Simulation summary

orthorhombic LaScO$_{3}$ by HSE06 -> computed direct band gap 5.87 eV, computed band gap with SOC 5.85 eV, D$_{calc}$ 5.81 g/cm^3, decomposition energy (negative if stable) -43 meV/atom [experiment: band gap = 6.0 eV (onset of optical conductivity), density = 5.786 g/cm³ (perovskite, from unit-cell volume)]
Ba$_{3}$Lu$_{2}$Ag$_{2}$O$_{5}$Te$_{2}$ (space group I4/mmm, #139) by SCAN -> computed direct band gap 2.01 eV
LiTl$_{4}$F$_{5}$ (space group I4/m, #87) by HSE06 -> computed direct band gap 3.26 eV
Rh2O3 (space group R-3c) by HSE06 -> computed direct band gap 2.73 eV, D$_{calc}$ 8.10 g/cm^3, decomposition energy (negative if stable) -153 meV/atom [experiment: density = 8.2 g/cm³ (rhombohedral); Rh2O3 (III, Pbca): band gap = 1.2 eV]
MnV$_{2}$Se$_{3}$ (space group P-6m2, #187) by HSE06 -> computed direct band gap 2.20 eV, computed band gap with SOC 2.17 eV
AlMoS$_{3}$ (space group R-3, #148) by HSE06 -> computed direct band gap 1.41 eV, computed band gap with SOC 0.81 eV
SbAsTeSe$_{2}$ (space group P2$_{1}$/c, #14) by HSE06+D3 -> computed direct band gap 1.28 eV, computed band gap with SOC 0.97 eV, D$_{calc}$ 6.09 g/cm^3, decomposition energy (negative if stable) 33 meV/atom
h-BN-type ZnO by HSE06 -> computed direct band gap 2.77 eV, D$_{calc}$ 5.92 g/cm^3, decomposition energy (negative if stable) 66 meV/atom [experiment: ZnO (P63mc): band gap = 3.4 eV (298 K); ZnO (phase not stated): density = 5606 kg/m³ (hexagonal)]
LaFe$_{4}$Au$_{3}$O$_{12}$ (space group Im-3, #204) by r2SCAN+U -> computed direct band gap 2.10 eV
BaCu$_{2}$ZrS$_{4}$ (space group P222$_{1}$, #17) by HSE06 -> computed direct band gap 2.58 eV, computed band gap with SOC 2.43 eV
CuHg$_{2}$AlTe$_{4}$ (space group Pmn2$_{1}$, #31) by HSE06 -> computed direct band gap 1.01 eV
Mg$_{2}$Sc$_{2}$Ti$_{2}$O$_{9}$ (space group P-3c1, #165) by HSE06 -> computed direct band gap 5.68 eV, D$_{calc}$ 3.90 g/cm^3, decomposition energy (negative if stable) 26 meV/atom